Compound & Space group & Case & Theory & Remark & Result & experiment \\
\hline
B2 TiRu & Pm-3m, No. 221 & +1.5% strain along the [111] axis, no transverse cell relaxation & hybrid DFT (HSE06) & - & computed band gap 0.00 eV & unstrained TiRu (B2, Pm-3m): band gap = 0 eV (a metal, no gap) \\
Fe$_3$CoN$_4$ & P-43m, No. 215 & (001) plane strained biaxially by +0.5% & PBEsol+DMFT & - & largest lasting moment of a d shell in the paramagnet 0.282 μB; largest instantaneous moment of a d shell 1.843 μB; mass enhancement of the quasiparticles 1.416 & - \\
C$_{13}$H$_{10}$N$_4$Te$_5$ & C2, No. 5 & - & HSE06+D3(BJ) & - & computed smallest direct gap 2.008 eV; hole mass (harmonic mean over directions) 1.182 m_e & - \\
TaNi6Si & P4/mmm & - & optB88-vdW & - & density of states within about 0.2 eV of the Fermi level 0.515 states/eV per atom & - \\
B2 HfRu & Pm-3m & - & PET-OMat-S (machine-learned potential) & - & longitudinal speed of sound in a polycrystal 4.895 km/s; transverse speed of sound in a polycrystal 2.691 km/s; elastic Debye temperature 347.1 K & - \\
Sr$_2$SiS$_4$ & P2$_1$/m, No. 11 & - & DFT (r2SCAN) & - & computed smallest direct gap 3.568 eV & band gap = 4.35 eV (monoclinic P21/m, powder, diffuse reflectance) \\
Ga₂PtNiN & P4/mmm & pressure: 10 GPa & SevenNet-0 (machine-learned potential) & - & volume 11.8 Å³/atom & - \\
Fe4Co3Ni & I4/mmm & - & DFT (r2SCAN) & - & volume 11.4 Å³/atom & - \\
HfMn$_2$Zn$_3$ & P4/mmm, No. 123 & - & DFT-PBEsol & not the ground state & computed band gap 0.00 eV & - \\
MnLi4Au & Cmmm & - & hybrid DFT (HSE06) & not the ground state & density of states within about 0.4 eV of the Fermi level 0.351 states/eV per atom; largest spin moment on one atom 4.538 μB & - \\
L12 FePd$_3$ & Pm-3m, No. 221 & [110] axis strained uniaxially by -2.4% & DFT-PBEsol & - & density of states within about 0.2 eV of the Fermi level 0.859 states/eV per atom; mean Fermi velocity 2.784 10⁵ m/s; spin polarisation near the Fermi level -52.10 %; largest spin moment on one atom 3.310 μB; energy relative to the unstrained cell 6.657 meV/atom; uniaxial stress, positive in tension -6.515 GPa & unstrained FePd3 (AuCu3 type, Pm-3m): ordered moment = 2.73 μB (for Fe, literature value, atomic order possibly incomplete) \\
SnPtS4 & P-3m1 & - & r2SCAN+D3(BJ) & - & hole mass (harmonic mean over directions) 1.106 m_e & - \\
Y$_3$Ir & Cmcm, No. 63 & P = 6 GPa & SG4 & - & volume 23.9 Å³/atom & - \\
GeHfO4 & Amm2 & - & hybrid DFT (HSE06) & - & computed smallest direct gap 6.122 eV & - \\
CeNiAlGa$_3$ & Cmcm, No. 63 & - & DFT-PBEsol & - & density of states within about 0.4 eV of the Fermi level 1.494 states/eV per atom & - \\
In$_3$GaP$_4$ & R-3m, No. 166 & P = 6 GPa & AM05 & doubtful: the k-mesh, or the interpolation on it, may be too coarse & density of states within about 0.2 eV of the Fermi level 0.457 states/eV per atom & - \\
Pt$_3$Au$_3$NiSn & Amm2, No. 38 & - & DFT (r2SCAN) & - & formation energy -0.07 eV/atom & - \\
C$_7$H$_5$P & Pc, No. 7 & [010] axis strained uniaxially by -0.5% & r2SCAN+D3(BJ) & - & volume 11.9 Å³/atom & - \\
L21 FeCo$_2$Ga & - & P = 3 GPa & BEEF-vdW & - & density of states within about 0.2 eV of the Fermi level 0.271 states/eV per atom; mean Fermi velocity 6.199 10⁵ m/s; spin polarisation near the Fermi level 56.07 %; largest spin moment on one atom 2.764 μB & - \\
Hf$_2$ZrTiN$_4$ & C2/m, No. 12 & [100] axis strained uniaxially by -1% & MACE-MPA-0 (machine-learned potential) & - & energy relative to the unstrained cell 1.095 meV/atom; uniaxial stress, positive in tension -3.084 GPa & - \\
HfZrMoTiO$_8$ & P222, No. 16 & +1.6% strain along the [010] axis, no transverse cell relaxation & mTASK & - & magnetic moment 0.17 μB/atom & - \\
ZrMoWO$_8$ & Cm, No. 8 & - & DFT-PBEsol & - & shortest distance from Zr to its first shell of neighbours 2.056 Å; longest distance from Zr to its first shell of neighbours 2.098 Å & - \\
Cr$_4$TiC$_5$ & R-3m, No. 166 & - & DFT-PBEsol & - & density of states within about 0.2 eV of the Fermi level 0.836 states/eV per atom; spin polarisation near the Fermi level 38.78 %; largest spin moment on one atom 1.132 μB & - \\
Ca2Pd2TeSeO12 & C2 & - & hybrid DFT (HSE06) & - & computed band gap 3.54 eV & - \\